Benchmark for YAgTe2 (P-421m)

### Density
| source | value | notes |
|---|---|---|
| HSE06 | 6.29 g/cm³ | calculated |
| PBE | 6.26 g/cm³ | calculated |
| HSE06+D3 | 6.76 g/cm³ | calculated |
| HSEsol | 6.55 g/cm³ | calculated |
| r2SCAN | 6.27 g/cm³ | calculated |
| r2SCANh | 6.27 g/cm³ | calculated |
| PBEsol | 6.66 g/cm³ | calculated |
| r2SCAN+rVV10 | 6.4 g/cm³ | calculated |
| measured | 6.45 g/cm³ | tetragonal, AgGdTe2 type, X-ray |

### Lattice constant a
| source | value | notes |
|---|---|---|
| r2SCAN | 7.16 Å | calculated |
| PBEsol | 6.923 Å | calculated |
| measured | 7.149 Å | low-temperature tetragonal, powder XRD |
| measured | 7.126 Å | - |

### Lattice constant c
| source | value | notes |
|---|---|---|
| PBEsol | 4.702 Å | calculated |
| r2SCAN | 4.669 Å | calculated |
| measured | 4.581 Å | - |
| measured | 4.593 Å | low-temperature tetragonal, powder XRD |
| measured | 4.595 Å | - |